Calculations on trigonal Cs3Sb2Cl9 [P321] (on the r2SCAN+rVV10 structure) with G₀W₀@r2SCAN, plus r2SCAN's shift by spin-orbit coupling yield a theoretical energy band gap of 3.6 eV. Experimentally, Cs3Sb2Cl9 (P321) has an optical gap of 2.86 eV (single crystal, 295 K, UV-vis absorption edge). With rVV10, we obtain for wurtzite ZnO [P63mc] a formation energy of -1.6 eV/atom. Measurements on it find a formation enthalpy of -350.46 kJ/mol, or -1.8161 eV/atom (single crystal, 298.15 K, calorimetry). With r2SCAN+D3, we obtain for Ti2InC MAX phase a stiffness matrix element C33 of 280 GPa, a stiffness matrix element C44 of 98.7 GPa and a stiffness matrix element C66 of 122 GPa. Calculations on chalcopyrite CdSnAs2 with GGA-PBEsol yield a stiffness matrix element C33 of 73.8 GPa, a stiffness matrix element C44 of 33.0 GPa and a stiffness matrix element C66 of 32.6 GPa. Calculations on rock-salt RbBr (on the r2SCAN+rVV10 structure) with GGA-PBEsol (remark: on the structure from r²SCAN+rVV10) yield an electronic part of the relative permittivity (εel) of 2.59. Measurements on RbBr (Fm-3m) find an electronic permittivity of 2.34. Calculations on PrB6 [Pm-3m] with revPBE+D3 yield a lattice parameter a of 4.108 Å. Experiment gives it a = 4.133 Å. Calculations on Pb2Nb2O3(SeO3)4 [C2/c] with DFT-LDA yield a formation energy of -1.7 eV/atom. With r2SCAN+D3, we obtain for alpha-KLuW2O8 (remark: the highest of several in any direction) an ωLO(Γ) of 949 cm^-1. Calculations on NbN [Fm-3m] with rVV10 yield a formation energy of -1.0 eV/atom. In experiments on NbN (hexagonal), the formation enthalpy is -56.8 kcal/mol. Calculations on tetragonal PbTiO3 [P4mm] with BEEF-vdW yield a lattice parameter a of 3.856 Å and a c of 4.801 Å. Experiment gives it a = 3.904, c = 4.152 Å (tetragonal perovskite, 300 K). With r2SCANh, we obtain for antifluorite Na2Te a theoretical energy band gap of 3.1 eV. With BEEF-vdW, we obtain for Lu2O3 [Ia-3] a theoretical direct band gap of 3.77 eV. As measured, Lu2O3 (Ia-3) has a band gap of 5.5 eV (optical edge). With r2SCAN+rVV10 with independent particles and HSE06's gap, where absorption reaches 1 per μm, we obtain for Zn2In2S5 [R3m] (on the r2SCAN+rVV10 structure) a theoretical optical band gap of 0.94 eV. Measurements on Zn2In2S5 (R3m) find a band gap of 2.65 eV (IIIa, 77 K, direct, E perpendicular to c, reflection). With r2SCANh, we obtain for double perovskite Cs2NaFeCl6 [Fm-3m] a theoretical direct band gap of 2.79 eV. Measurements on it find an optical gap of 2.48 eV (at 90 K, by optical absorption, on a single crystal). Calculations on altaite (PbTe) (on the r2SCAN+rVV10 structure) with PBE0 yield a theoretical energy band gap of 1.7 eV. In the lab, PbTe (Fm-3m) shows a band gap of 0.32 eV (rock salt, 300 K, earlier experiment). With GGA-PBE, we obtain for monoclinic GeP (remark: it relaxed far from the starting structure) a theoretical energy band gap of 1.1 eV. Measurements on it find a band gap of 0.9 eV.